| Compound | Symmetry | System | experiment | Method | Result |
|---|---|---|---|---|---|
| MgIn2O4 | Imma | (110) surface | - | band alignment (HSE06, as a correction to r2SCAN) | HSE06 conduction band offset relative to GaN -0.71 eV; HSE06 valence band offset (hole barrier) from GaN 0.48 eV; HSE06 limiting barrier height from GaN at the most stable surface -0.71 eV |
| Y$_{2}$Hf$_{2}$N$_{3}$ | C2/m | - | - | r2SCAN+rVV10 | theoretical density 9.11 g/cm³; signed distance to the hull of all other phases (positive above) 45 meV/atom; cohesive energy E$_{c}$ 6.94 eV per atom; DOS(E$_{F}$) 0.29 per eV per atom |
| half-Heusler TiIrSn | - | - | - | r2SCAN+rVV10 | net magnetization 0.32 Bohr magnetons per atom |
| Pr$_{3}$Sn | Pm$\bar{3}$m | - | volume = 31.06 Å³/atom (diffraction) | r²SCAN | volume 31.1 Å3/atom |
| LiWRu$_{2}$(331) surface | Fm$\bar{3}$m | - | - | r²SCAN | E$_{surf}$ 2.66 J m⁻² |
| Fe$_{3}$Co$_{2}$(01$\bar{1}$8) surface | R$\bar{3}$m | - | - | r²SCAN | vacuum work function 4.51 eV |
| RbAs3O8 | C2/c | - | - | HSE | calculated minimum direct band gap 4.68 eV; theoretical density 4.17 g/cm³; signed distance to the hull of all other phases (positive above) -35 meV/atom |
| Ta$_{3}$AlC$_{2}$ MAX phase | - | - | - | HSE | calculated band-gap energy 0.00 eV |
| Ni5SiB | P4/nbm | (001) surface, no spin | - | r²SCAN | E$_{surf}$ 2.13 J m⁻² |
| Sr$_{2}$CaP$_{2}$ | Pnma | - | - | r²SCAN | volume 29.0 Å3/atom |
| ThOTe | P4/nmm | - | - | r²SCAN | incompressibility 35 GPa |
| AgGa$_{5}$Se$_{8}$ | P$\bar{4}$2m | - | - | a fit to the RPA's screening (on r2SCAN's bands) | screening parameter 1.21 Å⁻¹ |
| Ca$_{3}$MgO$_{4}$(110) surface | Pm$\bar{3}$m | - | - | r²SCAN | E$_{surf}$ 1.06 J m⁻² |
| sodium germanate | Cmc2$_{1}$ | - | density = 3.31 g/cm³ (orthorhombic) | r²SCAN | theoretical density 3.36 g/cm³; signed distance to the hull of all other phases (positive above) -60 meV/atom; cohesive energy E$_{c}$ 4.37 eV per atom |
| Pd$_{3}$Al$_{2}$ | I4/mmm | - | - | r²SCAN | incompressibility 169 GPa |
| Hg3SeS2 | C2 | - | - | r2SCAN+rVV10 | E$_{form}$ -0.24 eV per atom |
| Mg2Ge3O8 | R-3m | - | - | r²SCAN | incompressibility 149 GPa |
| V$_{4}$W$_{3}$Mo$_{4}$ | C2/m | - | - | r²SCAN | rigidity modulus 98 GPa; Young's modulus 261 GPa |
| Sc$_{3}$SiTe$_{2}$ | P$\bar{3}$m1 | - | - | r²SCAN | calculated band-gap energy 0.00 eV |
| NaRhBi | P4/nmm | - | - | r²SCAN | E$_{form}$ -0.29 eV per atom |
| Cu$_{3}$VTeS$_{3}$ | R3m | - | - | r²SCAN | incompressibility 45 GPa |
| perovskite holmium chromite | - | - | - | r2SCAN+rVV10 | energy of the next band above the CBM at the same k-point, relative to the CBM 0.03 eV; minimum splitting between the top two valence bands near the VBM 0.00 eV; hole effective mass in the lightest direction 4.19 mₑ; maximum eigenvalue of the hole effective-mass tensor 4.88 mₑ; splitting between the spin-up and spin-down valence band maxima 0.00 eV; splitting between the top two valence bands at the VBM 0.00 eV |
| Y$_{4}$AgS$_{2}$(130) surface | Cmcm | - | - | r²SCAN | vacuum work function 3.11 eV |
| CuCdVO$_{4}$ | Cmcm | - | - | r2SCANh | net magnetization 0.00 Bohr magnetons per atom |